DFT results

Task: estimate the B3LYP result for Tb3Fe5O12 [Ia-3d] (remark: 4f levels left out).
Answer: computed smallest valence-to-conduction band separation at the same k-point 3.46 eV

Q: What does RPA give for B2 CsI (structure relaxed with r2SCAN+rVV10)?
A: The E_f is -1.82 eV per atom.
Measurements on it find a formation enthalpy of -346.6 kJ/mol (298.15 K, evaluated thermochemical data).